Simulation summary

1. ruthenium monosilicide (P63/mmc): AM05 formation energy -0.44 eV per atom [experiment: RuSi (phase not stated): formation enthalpy = -67 kJ/mol (298 K)]
2. Cs3Ag2Cl5 (P4/mmm): LDA computed band gap 2.09 eV
3. Cd5HgZn2Se8 (P3m1), -1% uniaxial strain along [0001]: PBE average Poisson strain 0.311 %
4. In3PSb2 (P3m1): PBEsol+D3(BJ) DOS near EF (about ±0.2 eV) 0.055 states/eV per atom
5. VTaSe5 (Pm), -1% (001) biaxial strain: PET-OMat-S+D3(BJ) (machine-learned potential) strain energy per atom 0.709 meV/atom, direction-averaged in-plane stress σip (positive for tension) -0.428 GPa
6. ordered Cd0.5Hg0.5Se (P3m1), -0.5% (0001) biaxial strain: HSE06 computed band gap 0.59 eV
7. YAlO3 (C2/m): MACE-MPA-0+D3(BJ) (machine-learned potential) (remark: without LO-TO splitting) highest phonon wavenumber at q = 0 (without LO–TO splitting) 749 cm-1
8. ordered In0.5Ga0.5Se, atomically thin sheet: PBE computed band gap 1.43 eV
9. tin monotelluride (R3m): HSE06 (remark: doubtful: the step to a band edge, which was taken from another method's bands, may not hold here) computed band gap 0.00 eV [experiment: SnTe (Fm-3m): band gap = 0.2 eV]
10. L12 FePd3: PBE net magnetic moment μ 1.06 μB per atom [experiment: saturation moment per atom = 1.1 μB (magnetic induction)]
11. ZrTiSi4 (F222): PBE volume per atom 15.5 Å3/atom
12. ScGe2SbS5, sheet: SCAN (remark: doubtful) electron affinity χ 5.65 eV
13. wurtzite indium(III) nitride (P63mc): PBE+D3 lowest ω_opt(Γ) (< 0 if imaginary) 82.87 cm-1
14. TiV2N3 (I4/mmm): PET-MAD-S 1.6 (machine-learned potential) volume per atom 9.0 Å3/atom
15. niobium(IV) oxide (Pbca): PBE a-axis lattice constant 5.013 Å, length of lattice vector b 5.316 Å, c lattice constant 9.868 Å, ρ 6.310 g cm⁻³, average distance from each atom to its closest neighbor 2.065 Å, shortest O nearest-neighbour distance 2.036 Å [experiment: NbO2 (I41/a): density = 5.9 g/cm³ (X-ray)]
16. Co6FeMn (P4/mmm): SevenNet-0 (machine-learned potential) bulk elastic modulus 137 GPa
17. PtS2 (P-3m1), -0.8% biaxial strain in the (0001) plane: LDA strain energy per atom 1.804 meV/atom, direction-averaged in-plane stress σip (positive for tension) -2.166 GPa
18. ZrSiC2 (P3m1): PBEsol volume per atom 13.2 Å3/atom
19. Ni5PtCo2 (P4/mmm): EAM (force field) C44 107.7 GPa
20. ordered Ge1.5Si1.5N4 (C2), ε_[001] = +1.6%, uniaxial: PBE+D3(BJ) computed minimum direct band gap 3.208 eV
21. tin(IV) sulfide, atomically thin sheet: PBEsol+D3(BJ) directionally averaged hole effective mass (harmonic mean) 0.431 m0
22. Sc2GaBN4 (Pm): PBE (remark: doubtful) directionally averaged hole effective mass (harmonic mean) 0.984 m0
23. MgCd2ZnO4 (P3m1), -1.2% biaxial strain in the (10-10) plane: PBEsol strain energy per atom 1.876 meV/atom, direction-averaged in-plane stress σip (positive for tension) -1.645 GPa
24. YLa3O6 (Pm), -1% (001) biaxial strain: BLYP volume per atom 16.7 Å3/atom
25. SnMnS3 (R3): PBE volume per atom 21.1 Å3/atom
26. VCsBr3 (P63/mmc), +4.5% (10-10) biaxial strain: RPBE (remark: not the ground state) largest on-site spin moment 2.511 Bohr magnetons [experiment: unstrained VCsBr3 (P63/mmc): ordered moment = 1.87 μB (for V, neutron diffraction)]
27. Cu5Ir5YNa (Cmm2), same cell size and shape as NaYIr5Au5: PBE DOS near EF (about ±0.4 eV) 0.768 states/eV per atom
28. CO2 (P3221), at 2.5 GPa: PBEsol average electron effective mass 1.07 m0
29. SnZr2HfO8 (P-4m2): MACE-MPA-0 (machine-learned potential) volume per atom 11.7 Å3/atom
30. ZnBaAsI (Pmm2): MACE-MPA-0 (machine-learned potential) (remark: without LO-TO splitting) highest phonon wavenumber at q = 0 (without LO–TO splitting) 278 cm-1
31. BiInCs2BrCl5 (I4mm), ε_[001] = -0.75%, uniaxial: PBE volume per atom 38.7 Å3/atom
32. AuInCl4 (C2/m), at 2 GPa: GW (G₀W₀@PBE) computed band gap 2.35 eV